First-principles data

Measurements on WO3 (monoclinic, P21/c) find a band gap of 2.8 eV. When WO<sub>3</sub> (P2<sub>1</sub>/c, No. 14) is calculated with DFT (r2SCAN), the calculated band gap is 2.2 eV.

We ran GW (G0W0@r2SCAN) on LiCaH<sub>3</sub> (Pnma, No. 62) and found that its calculated band gap is 5.1 eV.

When Lu<sub>3</sub>SbF<sub>12</sub> (Pm, No. 6) is calculated with hybrid DFT (HSE06), the calculated band gap is 6.7 eV.

When CdZnSiTe<sub>4</sub> (I-4, No. 82) is calculated with hybrid DFT (HSE06), the calculated band gap is 1.9 eV.

When LuInSe2 (R-3m) is calculated with rev-vdW-DF2, the calculated band gap is 0.5 eV.

We ran DFT (r2SCAN) on TcAsP<sub>3</sub> (P-1, No. 2) and found that its calculated band gap is 0.3 eV.

When GdV6Sn4 (R-3m) is calculated with DFT (r2SCAN), the calculated band gap is 0.0 eV.

When CuMnTeO<sub>6</sub> (P4<sub>2</sub>nm, No. 102) is calculated with hybrid DFT (HSE06), the calculated band gap is 1.3 eV.

We ran PBE0 on BeP<sub>2</sub>O<sub>6</sub> (Ibam, No. 72) and found that its calculated band gap is 8.5 eV.

When RaNiMn<sub>2</sub>O<sub>6</sub> (Cmcm, No. 63) is calculated with DFT (r2SCAN), the calculated band gap is 1.9 eV.

We ran r2SCAN0 on LiRaF3 (P63/mmc) and found that its calculated band gap is 10.9 eV.

We ran hybrid DFT (HSE06) on Cs<sub>4</sub>SnTe<sub>2</sub>Se (Cm, No. 8) and found that its calculated band gap is 2.6 eV.

In experiments on LaBiOS2 (P4/nmm), the optical gap is 1.0 eV (from a Tauc plot that assumes a direct transition, at an unstated temperature, by diffuse reflectance, on a powder). When monoclinic LaBiOS<sub>2</sub> is calculated with DD-r2SCANH with spin-orbit coupling, the calculated band gap is 0.9 eV.

We ran DFT (r2SCAN) on MgAu<sub>2</sub>In (Fm-3m, No. 225) and found that its calculated band gap is 0.0 eV.

We ran hybrid DFT (HSE06) on Rb<sub>2</sub>LiAgCl<sub>6</sub> (I4/mmm, No. 139) and found that its calculated band gap is 1.0 eV.

When Ca2Sn (PbCl2 type, Pnma) is measured, the band gap is 0.9 eV. When antifluorite Ca<sub>2</sub>Sn (start: r²SCAN) is calculated with GW (G0W0@r2SCAN), the calculated band gap is 1.3 eV.

When CsKSe (P6<sub>3</sub>/mmc, No. 194) is calculated with hybrid DFT (HSE06), the calculated band gap is 3.1 eV.

We ran hybrid DFT (HSE06) on LaY<sub>3</sub>O<sub>6</sub> (R3, No. 146) and found that its calculated band gap is 5.7 eV.

We ran DFT (r2SCAN) on CoPd<sub>4</sub>P (Cmcm, No. 63) and found that its calculated band gap is 0.0 eV.

When CsBaBi (F-43m, No. 216) is calculated with hybrid DFT (HSE06), the calculated band gap is 1.0 eV.

When BaTe<sub>2</sub>O<sub>7</sub> (P2/c, No. 13) is calculated with DFT (r2SCAN), the calculated band gap is 2.6 eV.

When LiGaSiTe<sub>4</sub> (I-4, No. 82) is calculated with DFT (r2SCAN), the calculated band gap is 0.7 eV.

We ran DFT (r2SCAN) on Li<sub>8</sub>B<sub>2</sub>O<sub>7</sub> (P2, No. 3) and found that its calculated band gap is 4.3 eV.

When KMnFeSe3 (C2221) is calculated with hybrid DFT (HSE06), the calculated band gap is 1.5 eV.